AsCs2O3Tl (R3m, rhombohedral) by HSE06 → calculated E_gap 2.48 eV
Ba2Sn (Pnma, orthorhombic) by HSE06 → calculated E_gap 0.37 eV
B2Pd3Sr (P6/mmm, hexagonal) by PBEsol → calculated E_gap 0.00 eV
Lu4PdGa12 (Im-3m) by r2SCAN → calculated E_gap 0.00 eV
ilmenite-type MgSnO3 (R-3) by HSE06 → calculated E_gap 4.32 eV [experiment: MgSnO3 (phase not stated): optical gap = 3.38 eV (film, direct allowed, spray-deposited from 1:1 Mg:Sn solution, annealed at 500 C, Tauc plot)]
AlSbTe (Pnma, orthorhombic) by HSE06 → calculated E_gap 1.48 eV
ClIN2Si2 (P21, monoclinic) by HSE06 → calculated E_gap 5.03 eV
LiS4VZn (I-4, tetragonal) by HSE06 → calculated E_gap 1.67 eV
MgTe3Th (Cmcm, orthorhombic) by r2SCAN+rVV10 → calculated E_gap 0.62 eV
β-Li3O4P by HSE06 → calculated E_gap 8.09 eV [experiment: Li3O4P (Pnma): optical gap = 8.16 eV (single crystal, 293 K, optical absorption edge at K = 100 cm-1)]
O3W (Amm2, orthorhombic) by HSE06 → calculated E_gap 2.72 eV [experiment: O3W (phase not stated): band gap = 2.7 eV (indirect, approximate)]
Cl3Lu (C2/m, monoclinic) by HSE06 → calculated E_gap 6.16 eV
AsGaO4 (I-4, tetragonal) by PBEsol → calculated E_gap 3.65 eV
ClHgO3P (P21, monoclinic) by r2SCAN+rVV10 → calculated E_gap 3.32 eV
GeHfTe4 (C2/m, monoclinic) by HSE06 → calculated E_gap 0.29 eV [experiment: GeHfTe4 (Cmc21): optical gap = 0.6 eV (assuming an indirect gap, at room temperature, from a Tauc plot of absorption)]
hexagonal F4KLa (P-6, hexagonal) by HSE06 → calculated E_gap 9.29 eV
ClI3OSr3 (P-1, triclinic) by r2SCAN+rVV10 → calculated E_gap 4.07 eV
F6GeHg (R-3, rhombohedral) by HSE06 → calculated E_gap 4.91 eV
NNbS (Pmmn, orthorhombic) by HSE06 → calculated E_gap 1.07 eV
B2Rh2Sc (P31, trigonal) by r2SCAN → calculated E_gap 0.00 eV
BaO3Th (Imma, orthorhombic) by HSE06 → calculated E_gap 5.10 eV
HLiS (Ama2, orthorhombic) by GW (G0W0@r2SCAN) → calculated E_gap 6.27 eV
TlBaBr3 (R-3) by r2SCAN+rVV10 → calculated E_gap 3.75 eV
Co2Si2Th (I4/mmm, tetragonal) by r2SCAN+rVV10 → calculated E_gap 0.00 eV
AsGeK (R3m, rhombohedral) by HSE06 → calculated E_gap 0.97 eV
Li4NNa (R-3m, rhombohedral) by r2SCAN → calculated E_gap 0.00 eV
O5SiZn3 (P1, triclinic) by HSE06 → calculated E_gap 3.80 eV
F4MoO2Rb2 (Ama2, orthorhombic) by HSE06 → calculated E_gap 5.12 eV
F5RbSn2 (Imm2, orthorhombic) by DD-r2SCANH with spin-orbit coupling → calculated E_gap 5.83 eV
Lu3SCl7 (P3m1) by HSE06+D3 → calculated E_gap 4.91 eV
Ge2HgS8Zn3 (C2, monoclinic) by HSE06 → calculated E_gap 3.12 eV
O6PbV2 (C2/m, monoclinic) by G0W0 with spin-orbit coupling → calculated E_gap 2.96 eV [experiment: O6PbV2 (Pnma): band gap = 2.6 eV]